Calculated properties

ordered Si0.5Ge0.5NF (space group Cmmm, #65), P = 4.5 GPa by HSE06@PBE => theoretical minimum vertical band gap 3.015 eV
Pb2AlNbO6 (space group P4/mmm, #123), (001) plane strained biaxially by +2%, remaining dimensions unchanged by DFT-PBE (remark: doubtful) => mean high-frequency relative permittivity 7.076
MgAg2In (space group Fm-3m), -4.5% uniaxial strain along [111] by DFT-PBE (remark: doubtful: the k-mesh, or the interpolation on it, may be too coarse) => N(E) within ~0.2 eV of EF 0.216 states/eV per atom, average band velocity magnitude at EF 13.39 10⁵ m/s
ordered Al0.25Ga0.75BNP (space group P-6m2, #187) by PET-OMAD-S+D3(BJ) (machine-learned potential) (remark: without LO-TO splitting) => highest optical phonon frequency at Γ 979 cm^-1
ordered Zr0.5Ti0.5O2 (space group Cmmm, #65), ε_biax = +2.4% in the (001) plane by DFT (LDA) => average in-plane stress (σxx + σyy)/2 (tensile > 0) 8.451 GPa
CaIn2 (space group P63/mmc, #194), ε_biax = +2.4% in the (0001) plane by revTPSS => N(E) within ~0.2 eV of EF 0.197 states/eV per atom
24R-silicon carbide, uniaxially strained by +2.4% along [1-100] by DFT-PBE => atomic volume 11 Å3/atom [measured: unstrained SiC (24-layer polytype, R3m): volume 10.37 Å³/atom (diffraction)]
HfSnGe2O8 (space group I-4), +1.6% uniaxial strain along [001] by PW91 => theoretical energy band gap 2.4 eV
BaHg2CTe (space group P3m1, #156) by PET-MAD-S 1.6 (machine-learned potential) => atomic volume 27 Å3/atom
MnFe2Co9 (space group P4/mmm, #123) by MACE-MPA-0 (machine-learned potential) => incompressibility 145 GPa
phosphorus, freestanding sheet by DFT-PBEsol => electron affinity χ 4.3 eV
InAl5P2As4 (space group Pmm2) by DFT-PBEsol => electron effective mass m* 0.30 m₀
ordered PbHf0.5Zr0.5O3 (space group R3m, #160) by SevenNet-l3i5+D3(BJ) (machine-learned potential) => minimum optical phonon frequency ω_min at the Γ point (imaginary modes negative) -94.34 cm^-1
zinc-blende ZnS (space group F-43m, #216) by DFT-PBE (remark: without LO-TO splitting) => highest optical phonon frequency at Γ 264 cm^-1 [measured: highest zone-centre phonon 277.5 cm⁻¹ (16 K, Raman scattering)]
ReNbS2Te2, freestanding sheet, strained +1.2% along both in-plane axes by DFT-r2SCAN => theoretical minimum vertical band gap 1.326 eV
LaY2AlO6 (space group Cm, #8) by DFT-PBE => atomic volume 14 Å3/atom
Pb2ZrTiO6 (space group I4/m) by mBJ (remark: doubtful) => electron effective mass m* 0.98 m₀
ordered Zr0.75Ti0.25SSe (space group P3m1, #156) by PET-MAD-S 1.6+D3(BJ) (machine-learned potential) => isotropic shear modulus μ (Hill approximation) 23.79 GPa, Young's modulus (Voigt–Reuss–Hill average) 58.51 GPa, stiffness matrix element C11 122.4 GPa, stiffness matrix element C12 22.13 GPa, stiffness matrix element C13 10.91 GPa, stiffness matrix element C33 40.23 GPa
LaIrGe3 (space group I4mm, #107), ε_biax = +2% in the (001) plane by DFT-r2SCAN => atomic volume 20 Å3/atom
LaYO3 (space group P3m1) by PET-OMAD-S+D3(BJ) (machine-learned potential) (remark: without LO-TO splitting) => highest optical phonon frequency at Γ 465 cm^-1
Fe5Ni3 (space group C2, #5), uniaxially strained by -1.5% along [010] by DFT-PBEsol => N(E) within ~0.2 eV of EF 0.851 states/eV per atom, spin polarisation in the vicinity of the Fermi level -31.15 %, maximum local spin moment 2.535 Bohr magnetons, strain-induced change in total energy 1.260 meV per atom, σ (uniaxial, tension positive) -2.348 GPa
Hf2VS6 (space group C2/m, #12), ε_biax = +1.2% in the (010) plane by PBE+D3(BJ) => lattice parameter a 13.06 angstrom, b lattice parameter 3.469 angstrom, length of lattice vector c 8.358 angstrom, ρ_calc 5.462 g/cm3, mean distance to the closest neighbouring atom 2.455 angstrom, minimum first-shell distance around V 2.407 angstrom
CaBi2Pb (space group P4/mmm), on the lattice of LaBi2Pb by PET-OMat-S (machine-learned potential) => stiffness matrix element C44 14.14 GPa, isotropic Poisson ratio (VRH) 0.390, speed of sound (longitudinal, polycrystalline) 2.367 km s⁻¹, polycrystalline transverse sound velocity 1.006 km s⁻¹, Debye temperature from elastic constants 107.3 K
ordered Mg0.5Hg0.5Se (space group P3m1, #156) by PET-OMat-S (machine-learned potential) => atomic volume 29 Å3/atom